Task: estimate the SevenNet-l3i5 (machine-learned potential) result for C14 Mn$_2$Zr (space group P6$_3$/mmc).
Answer: average volume per atom 14.4 Å3/atom

Task: estimate the PBE+D3(BJ) result for Sb$_2$STe$_2$ (space group R3m) ((0001) in-plane biaxial strain of +1%).
Answer: average volume per atom 28.7 Å3/atom

Q: What does PET-OMat-S (machine-learned potential) give for Cd$_2$SeTe (space group R$\bar{3}$m)?
A: The average volume per atom is 26.3 Å3/atom.

Q: What does DFT (PBEsol) give for alpha-quartz SiO$_2$ ((0001) in-plane biaxial strain of +1%)?
A: The average volume per atom is 13.1 Å3/atom.
In experiments on unstrained SiO2 (P3221), the volume is 12.55 Å³/atom (diffraction).

Q: What does MACE-MPA-0 (machine-learned potential) give for FeRhNi2 (space group Fm-3m)?
A: The average volume per atom is 12.4 Å3/atom.

Q: What does DFT (PBE) give for Nb$_2$ZrHf$_2$N$_5$ (space group I4mm)?
A: The average volume per atom is 11.4 Å3/atom.

Task: estimate the DFT (PBE) result for GaInPSb (space group P3m1).
Answer: average volume per atom 28.1 Å3/atom

Q: What does DFT (LDA) give for SnTiSrBaO$_6$ (space group Pmmm) ((100) in-plane biaxial strain of +1.2%)?
A: The average volume per atom is 12.9 Å3/atom.

Q: What does GFN1-xTB (tight binding) give for Sn$_4$GeSi$_7$ (space group Cm) (+2% uniaxial strain parallel to [010])?
A: The average volume per atom is 25.2 Å3/atom.

Q: What does DFT (PBE) give for LaAg2 (space group P6/mmm)?
A: The average volume per atom is 25.3 Å3/atom.

Q: What does PBE+U give for Ba5Mg4Eu4 (space group I4/m)?
A: The average volume per atom is 46.6 Å3/atom.

Q: What does GFN1-xTB (tight binding) give for InB7P8 (space group Pmm2) (at 6 GPa) (remark: doubtful: it relaxed to a cell whose proportions differ from the given one's by over 8%)?
A: The average volume per atom is 14.5 Å3/atom.

Task: estimate the DFT (PBE) result for Al$_{16}$Fe$_7$Ti$_6$ (space group Immm).
Answer: average volume per atom 14.3 Å3/atom

Task: estimate the PET-OMAD-S (machine-learned potential) result for WNb (space group Cmmm).
Answer: average volume per atom 16.5 Å3/atom

Q: What does SevenNet-0 (machine-learned potential) give for NiPt$_2$CoSi$_2$ (space group R3m) (remark: doubtful: it relaxed to a cell whose proportions differ from the given one's by over 8%)?
A: The average volume per atom is 13.9 Å3/atom.

Task: estimate the SevenNet-0 (machine-learned potential) result for NbTaO$_5$ (space group Pmc2$_1$) ((010) in-plane biaxial strain of +3%) (remark: doubtful: it relaxed to a cell whose proportions differ from the given one's by over 8%).
Answer: average volume per atom 19.6 Å3/atom

Task: estimate the PET-OMat-S (machine-learned potential) result for wolframite-type MgWO4 (space group P2/c).
Answer: average volume per atom 11.5 Å3/atom
When MgWO4 (P2/c) is measured, the volume is 10.98 Å³/atom (diffraction).

Q: What does SevenNet-0 (machine-learned potential) give for MgAg2SiS4 (space group I-4) (+4.5% biaxial strain in the (001) plane)?
A: The average volume per atom is 22.7 Å3/atom.

Task: estimate the DFT (PBE) result for Ru$_2$LaP$_2$ (space group I4/mmm).
Answer: average volume per atom 17.8 Å3/atom

Q: What does DFT (PBE) give for β-Ni$_3$Sb (space group Fm$\bar{3}$m)?
A: The average volume per atom is 13.1 Å3/atom.
Measurements on Ni3Sb (Pmmn) find a volume of 13.02 Å³/atom (diffraction).

Q: What does DFT (PBEsol) give for InSc$_3$Y$_3$N$_7$ (space group R3m) ((0001) in-plane biaxial strain of +1.5%)?
A: The average volume per atom is 13.0 Å3/atom.

Task: estimate the DFT (r2SCAN) result for VZr$_3$O$_8$ (space group Pm$\bar{3}$m) (P = 4 GPa).
Answer: average volume per atom 10.3 Å3/atom

Task: estimate the PET-OMAD-S+D3(BJ) (machine-learned potential) result for Re$_3$S$_4$Cl (space group P$\bar{1}$) ((001) in-plane biaxial strain of -1.5%).
Answer: average volume per atom 18.4 Å3/atom

Task: estimate the SevenNet-0+D3(BJ) (machine-learned potential) result for Au$_2$AgLiCl$_8$ (space group P$\bar{1}$).
Answer: average volume per atom 23.0 Å3/atom

Q: What does DFT (PBEsol) give for NiMn$_3$La$_4$Si$_4$ (space group Pmm2)?
A: The average volume per atom is 19.5 Å3/atom.

Q: What does rSCAN give for Pt$_2$Si (space group P6$_3$/mmc) (P = 20 GPa)?
A: The average volume per atom is 13.7 Å3/atom.
When Pt2Si (I4/mmm) at ambient pressure is measured, the volume is 15.49 Å³/atom (diffraction).

Task: estimate the DFT (PBE) result for Ga$_{16}$Co$_3$Nd$_4$ (space group P4/mmm).
Answer: average volume per atom 18.5 Å3/atom

Task: estimate the SevenNet-l3i5 (machine-learned potential) result for TiLaO$_3$ (space group P3m1).
Answer: average volume per atom 13.9 Å3/atom
Experimentally, TiLaO3 (Pm-3m) has a volume of 12.05 Å³/atom (diffraction).

Task: estimate the PET-OMAD-S+D3(BJ) (machine-learned potential) result for K2Sn2AsSb (space group P3m1) (+1% uniaxial strain along [1-100]).
Answer: average volume per atom 31.3 Å3/atom

Task: estimate the DFT (PBEsol) result for NiIn2O4 (space group Fd-3m).
Answer: average volume per atom 12.6 Å3/atom

Task: estimate the DFT (LDA) result for FeNi (space group Pm$\bar{3}$m) (P = 5 GPa).
Answer: average volume per atom 10.4 Å3/atom
Experiment gives FeNi (P4/mmm) at ambient pressure a volume of 11.49 Å³/atom (diffraction).

Task: estimate the PET-OMAD-S (machine-learned potential) result for MoWO$_6$ (space group Pmm2).
Answer: average volume per atom 14.0 Å3/atom